## TiNb2Hf2C5 in No. 160
PBEsol results
density of states within about 0.2 eV of the Fermi energy: 0.295 states/eV per atom

## ordered W0.5Mo0.5S2 in No. 6
LDA results
remark: doubtful: it includes the strain energy of another functional's geometry
E_f: -1.06 eV atom⁻¹

## ZnSe in No. 194
PET-OMat-S (machine-learned potential) results
V/N: 19.6 Å^3/atom
observed: ZnSe (F-43m): volume = 22.55 Å³/atom (diffraction)

## Fe4PtNi3 in C2/m
EAM (force field) results
V/N: 11.5 Å^3/atom

## Hg2Cd2Cl3I5 in No. 25, +3% biaxial strain in (001), no Poisson relaxation
PBE+D3(BJ) results
avg. NN distance r_NN: 2.725 Å
min. Cd–1NN distance: 2.543 Å
distance from cadmium to the furthest atom in its first coordination sphere: 2.837 Å

## AlInGe in No. 194
PBEsol results
remark: without LO-TO splitting
highest phonon wavenumber at q = 0 (without LO–TO splitting): 303 cm^-1

## SnHf2Se6 in No. 71
r2SCAN results
density of states within about 0.2 eV of the Fermi energy: 0.413 states/eV per atom

## GaYO3 in No. 155
SevenNet-l3i5+D3(BJ) (machine-learned potential) results
V/N: 12.2 Å^3/atom

## ordered InSe0.5S0.5, two-dimensional (2D) nanosheet, in-plane strain: -1.2%, biaxial
LDA results
remark: doubtful
electron affinity: 4.56 eV

## V2TiLiO6 in No. 8, -1.6% equibiaxial strain in (100)
PET-OMat-S (machine-learned potential) results
energy relative to the unstrained structure: 2.485 meV/atom
average of the two in-plane principal stresses (tension taken as positive): -2.372 GPa

## ordered Sn1.5Ge1.5N4 in No. 5, +1% [100] uniaxial strain
r2SCAN results
distance from tin to the furthest atom in its first coordination sphere: 2.072 Å
average strain perpendicular to the loading direction: -0.241 %

## NbSe2, two-dimensional (2D) nanosheet, +1.2% in-plane uniaxial strain perpendicular to the shortest lattice vector
revPBE results
density of states within about 0.2 eV of the Fermi energy: 0.932 states/eV per atom
energy relative to the unstrained structure: 1.122 meV/atom
uniaxial stress as force per unit width (positive for tension): 0.891 N/m